Computed values

FeCo3Pt2 (space group P2/m); DFT (PBEsol); density of states within about 0.2 eV of the Fermi energy 1.105 states/eV per atom; spin polarization around the Fermi energy -56.60 %; largest local magnetic moment (spin contribution) 2.764 Bohr magnetons
Mg3Si2Y3Zn (space group No. 189); PET-OMat-S (machine-learned potential); E_f -0.5 eV/atom
GaO3Si (space group No. 162); MACE-MPA-0+D3(BJ) (machine-learned potential); bulk modulus K 145 GPa
Hf2PtSnTe8 (space group No. 156); r²SCAN+rVV10; density ρ 7.836 g/cm^3; nearest-neighbor distance averaged over all atoms 2.852 Å; length of lattice vector a 4.036 Å; unit cell dimension c 25.41 Å; mean bond length between the Te site and its 3 nearest neighbours 2.854 Å
Sn4S7Te (space group R3m); r²SCAN+SOC; atomic volume 25 Å3/atom
CaF6Mn (space group No. 148), (0001) plane strained biaxially by +0.5%; DFT (PBEsol); largest local magnetic moment (spin contribution) 2.478 Bohr magnetons; E_strained − E_unstrained 0.021 meV atom⁻¹; mean in-plane stress (negative in compression) 0.059 GPa
Nb2SSe3 (space group No. 156); r²SCAN+D3(BJ); density of states within about 0.2 eV of the Fermi energy 0.910 states/eV per atom
O3Sb2 (space group No. 14), (010) plane strained biaxially by -3.6%; HSE06+D3(BJ) (remark: doubtful: it relaxed to a cell whose proportions differ from the given one's by over 8%; without LO-TO splitting); highest phonon wavenumber at q = 0 (without LO–TO splitting) 712 cm-1; vs lab value: unstrained O3Sb2 (Pccn): highest zone-centre phonon = 683 cm⁻¹ (by Raman scattering)
BaF6FeZn (space group No. 149); DFT (PBEsol); atomic volume 16 Å3/atom
WCr2O8 (space group P-3m1), on the lattice of WMo2O8; HSE06 hybrid DFT; calculated band gap Eg 0.0 eV
Sr4O2I3Br (space group Cm); DFT (PBEsol); G_VRH 9.57 GPa; polycrystalline Young's modulus (Hill) 25.90 GPa; Γ-point frequency of the computational cell's topmost phonon branch 453.4 cm-1; energy relative to the composition-weighted average of Sr2OI2 and Sr2OBr2 in their Ibam forms 6.964 meV atom⁻¹; νH 0.354; polycrystalline P-wave velocity 2.994 km/s
FHLa2SSe (space group No. 156), 1/1 superlattice; DFT-LDA (remark: doubtful: it includes the strain energy of another functional's geometry); E_f -2.4 eV/atom
Ag3Co2 (space group No. 166); EAM (force field); elastic stiffness constant C44 43.11 GPa; νH 0.345; polycrystalline P-wave velocity 4.588 km/s; transverse sound velocity vt of the polycrystalline aggregate 2.231 km/s; Debye temperature (elastic) 303.7 K
NiAg2Cu3 (space group P2/m); DFT (PBEsol); E_f 0.1 eV/atom
Mg2PdZn (space group No. 71); SevenNet-0 (machine-learned potential); atomic volume 17 Å3/atom
AlInTe2 (space group No. 12); PET-OMAD-S (machine-learned potential); lowest zone-center optical phonon frequency (negative if imaginary) -28.33 cm-1